Calculated properties

α-gallium oxide [R$\bar{3}$c, #167], (10$\bar{1}$0) biaxial strain, ε = +3% / HSEsol / calculated minimum direct band gap: 4.121 eV; vs measured: unstrained Ga2O3 (α (corundum), R-3c): smallest direct gap 5.3 eV
Mg$_2$MoO$_8$Sc$_2$W [C2/m, #12], at a pressure of 15 GPa / hybrid DFT (HSE06) (remark: not the ground state) / calculated minimum direct band gap: 1.485 eV / largest atomic spin magnetic moment: 1.520 Bohr magnetons
CsMg$_2$P$_2$Rb [P4mm, #99] / DD-RSH-CAM / calculated minimum direct band gap: 2.488 eV
BiBr$_3$ (bismuth bromide) [C2/m, #12] / hybrid DFT (HSE06) / calculated minimum direct band gap: 3.482 eV
GeSbScSe [P3m1, #156] / HSE06+D3(BJ) / calculated minimum direct band gap: 1.426 eV
CdNaO$_2$Tl [C2/m, #12] / MVS / calculated minimum direct band gap: 1.391 eV
MgTe (magnesium telluride) [P4$_2$/mnm, #136] / LDA+U+SOC / calculated minimum direct band gap: 2.133 eV; vs measured: MgTe (F-43m): band gap 3.5 eV (quoted in the Experimental column of Table 1)
Ga3AlSb4 [Amm2], +2.4% uniaxial strain along [001] / HSEsol / calculated minimum direct band gap: 0.885 eV / strain energy: 3.424 meV atom⁻¹ / axial stress under uniaxial loading (tensile positive): 1.651 GPa
Be$_2$Cd$_2$S$_3$Te [R3m, #160] / HISS / calculated minimum direct band gap: 2.337 eV / hole effective mass (harmonic mean over directions): 0.381 m0
Be2CuAlS4 [I-42m] / hybrid DFT (HSE06) / calculated minimum direct band gap: 3.497 eV
Pb$_4$SnTe$_5$ [R$\bar{3}$m, #166], (0001) biaxial strain, ε = -3% / hybrid DFT (HSE06) / calculated minimum direct band gap: 0.770 eV; vs measured: Pb0.8Sn0.2Te (alloy, Fm-3m): band gap 0.21 eV (300 K, p-type, near-surface region, from extrapolation of capacitance curve, electrolyte capacitance-voltage)
Sr2MgSb2 [Cmc21], -2.4% uniaxial strain along [001] / hybrid DFT (HSE06) / calculated minimum direct band gap: 1.537 eV / strain energy: 1.607 meV atom⁻¹ / axial stress under uniaxial loading (tensile positive): -0.606 GPa
rocksalt magnesium selenide, applied [110]–[001] shear of +5.4% / GLLB-SC / calculated minimum direct band gap: 4.184 eV; vs measured: unstrained MgSe (zincblende, F-43m): band gap 4.0 eV
Cd$_4$HgTe$_6$Zn [P3m1, #156] / RS-DDH / calculated minimum direct band gap: 1.013 eV
In$_4$S$_2$SeTe$_3$ [P1, #1], (010) biaxial strain, ε = +1% / hybrid DFT (HSE06) / calculated minimum direct band gap: 1.911 eV / strain energy: 0.629 meV atom⁻¹ / average in-plane normal stress (+ tensile, − compressive): 0.301 GPa
AlBN$_2$ [P3m1, #156], (0001) biaxial strain, ε = -1% / hybrid DFT (HSE06) / calculated minimum direct band gap: 6.696 eV